DFT results

[rev-vdW-DF2+U] triclinic CuMn2As2O8 (space group P-1, triclinic), lattice fixed to that of CuZn2As2O8: largest local magnetic moment (spin contribution) = 4.598 μB
[SCAN+rVV10] monoclinic AcCuF6 (space group C2/m, monoclinic), under 5 GPa: largest local magnetic moment (spin contribution) = 1.210 μB
[SOGGA11] tetragonal TiNi2Si2 (space group P4/mbm, tetragonal), lattice fixed to that of MoNi2Si2 (remark: doubtful): largest local magnetic moment (spin contribution) = 0.000 μB
[DFT (r2SCAN)] monoclinic Sc2V2O7 (space group C2/m, monoclinic): largest local magnetic moment (spin contribution) = 0.834 μB
[TASK] MnIn2S2Se2 (space group P1): largest local magnetic moment (spin contribution) = 4.456 μB
[TASK] rhombohedral RbCrF6 (space group R-3, rhombohedral): largest local magnetic moment (spin contribution) = 1.189 μB
[hybrid DFT (HSE06)] rhombohedral LiFePb2O6 (space group R3, rhombohedral): largest local magnetic moment (spin contribution) = 4.126 μB
[r²SCAN+rVV10+SOC] trigonal Pb2MnI6 (space group P-31m, trigonal): largest local magnetic moment (spin contribution) = 4.483 μB, largest magnitude of the atomic orbital moment μL = 0.016 μB
[PBEsol+U] Cu2SnSiO6 (space group Pmm2) (remark: not the ground state; doubtful: it relaxed to a cell whose proportions differ from the given one's by over 8%): largest local magnetic moment (spin contribution) = 0.753 μB
[TASK] Mn2InSbO6 (space group R3) (remark: not the ground state): largest local magnetic moment (spin contribution) = 4.625 μB [measured: Mn2InSbO6 (alloy, R3): ordered moment = 3.2 μB (for Mn, 2 K, neutron powder diffraction)]
[mBJ] monoclinic MnGe2I6 (space group C2/m, monoclinic): largest local magnetic moment (spin contribution) = 4.342 μB
[hybrid DFT (HSE06)] Fe2As2O7 (space group C2/m): largest local magnetic moment (spin contribution) = 3.683 μB
[SOGGA] zircon DyVO4: largest local magnetic moment (spin contribution) = 4.858 μB [measured: ordered moment = 9 μB (for Dy, 1.85 K)]
[HLE17] trigonal Sr2CoZnO2Se2 (space group P3m1, trigonal) (remark: not the ground state): largest local magnetic moment (spin contribution) = 2.431 μB
[PBEsol0] monoclinic La2CrMoO8 (space group C2, monoclinic), +2% [001] uniaxial strain: largest local magnetic moment (spin contribution) = 1.855 μB
[PBEsol+U] cubic Sr2ZrMnO6 (space group Fm-3m, cubic) (remark: not the ground state): largest local magnetic moment (spin contribution) = 2.960 μB
[DFT (r2SCAN)] Ba3NiO4 (space group R-3c), -2.4% uniaxial strain along [11-20]: largest local magnetic moment (spin contribution) = 1.367 μB, energy relative to the unstrained structure = 3.869 meV atom⁻¹, axial stress under uniaxial loading (tensile positive) = -2.882 GPa
[PBEsol+SOC] triclinic VCr3Se3S3 (space group P1, triclinic) (remark: not the ground state): largest local magnetic moment (spin contribution) = 2.967 μB, largest magnitude of the atomic orbital moment μL = 0.027 μB
[TASK] VInAsF6 (space group P3), on the lattice of VInSbF6: largest local magnetic moment (spin contribution) = 2.778 μB
[r²SCAN+SOC] YFe2GeSi (space group I4mm), +1.5% biaxial strain in the (001) plane (remark: doubtful: the cells may be in different spin or electronic states, so their differences needn't come from the stated change): largest local magnetic moment (spin contribution) = 1.807 μB, largest magnitude of the atomic orbital moment μL = 0.039 μB
[rVV10] tetragonal O (space group P4_2/mnm, tetragonal): largest local magnetic moment (spin contribution) = 0.810 μB
[AM05+U] trigonal Cu3CdZn2O6 (space group P3m1, trigonal) (remark: doubtful): largest local magnetic moment (spin contribution) = 0.612 μB
[DFT (PBEsol)] cubic YCrF6 (space group Fm-3m, cubic), lattice fixed to that of YTiF6: largest local magnetic moment (spin contribution) = 2.520 μB
[HISS] LiSmS2 (space group R-3m), +3.38% shear strain between [0001] and [11-20]: largest local magnetic moment (spin contribution) = 4.998 μB
[hybrid DFT (HSE06)] tetragonal IrAsO4 (space group I4_1md, tetragonal): largest local magnetic moment (spin contribution) = 0.000 μB
[AK13] BaSrFeTaO6 (space group F-43m) (remark: not the ground state): largest local magnetic moment (spin contribution) = 4.135 μB
[r²SCAN+rVV10] α-MoCl3: largest local magnetic moment (spin contribution) = 1.863 μB
[PBEsol+U] rhombohedral AgCuF6 (space group R-3, rhombohedral), +1.2% biaxial strain parallel to (11-20) (remark: doubtful: a missing or small moment may come from starting with too little spin, or none): largest local magnetic moment (spin contribution) = 0.003 μB
[DFT (PBEsol)] trigonal SrCuO6I (space group P312, trigonal), uniaxial ε_[1-100] = +1.5%, ε⊥ = 0: largest local magnetic moment (spin contribution) = 0.908 μB
[RS-DDH] monoclinic VH4O2Br2 (space group C2/m, monoclinic) (remark: not the ground state): largest local magnetic moment (spin contribution) = 2.678 μB
[hybrid DFT (HSE06)] rhombohedral Na3MnH6 (space group R-3, rhombohedral): largest local magnetic moment (spin contribution) = 1.734 μB
[DFT (LDA)] trigonal MoZnInF6 (space group P312, trigonal): largest local magnetic moment (spin contribution) = 2.408 μB